Q: What does r2SCAN give for MnO (space group Cm)?
A: The max. atomic spin moment m_s is 4.337 Bohr magnetons.
When MnO (Fm-3m) is measured, the ordered moment is 4.79 μB (for Mn).

Q: What does HSE06 give for ordered Mg0.5Cd0.5S (space group Cm)?
A: The volume is 24.1 Å³ per atom.

Q: What does AM05 give for TaRbP2O8 (space group C2/m)?
A: The calculated smallest valence-to-conduction band gap at the same k-point is 3.502 eV.

Q: What does LDA give for NaBrF6 (space group R-3m)?
A: The calculated energy gap is 3.61 eV.

Task: estimate the r2SCAN result for wolframite-type MoNiO4.
Answer: max. atomic spin moment m_s 1.638 Bohr magnetons and median energy of optical excitations 4.700 eV
Measurements on MoNiO4 (C2/m) find an ordered moment of 1.45 μB (for Ni, 1.5 K, neutron powder diffraction).

Q: What does r2SCAN+rVV10 give for AlPtCoTi (space group F-43m)?
A: The B_0 is 194 GPa.

Task: estimate the PBE0+SOC result for AuCaF5 (space group P-1) (remark: without LO-TO splitting).
Answer: top zone-centre optical mode 624 1/cm

Task: estimate the r2SCAN result for ErAgS2 (space group I41md).
Answer: magnetic moment 0.74 μB per atom

Q: What does MACE-MPA-0 (machine-learned potential) give for Pb3SnCd2Se6 (space group P-3m1)?
A: The B_0 is 48 GPa.

Task: estimate the r2SCAN result for AuNaSe (space group Cmme).
Answer: electron effective mass m* 0.32 m_e

Task: estimate the LDA result for TaNbS4 (space group P-6m2) (remark: doubtful: it includes the strain energy of another functional's geometry).
Answer: formation energy -1.22 eV atom⁻¹

Task: estimate the PBEsol result for Pd6CoFe (space group P4/mmm) (-2.25% (001) biaxial strain, out-of-plane dimension fixed).
Answer: nearest-neighbor distance averaged over all atoms 2.633 Å, min. Co–1NN distance 2.633 Å and first-shell Co bond distance (max.) 2.662 Å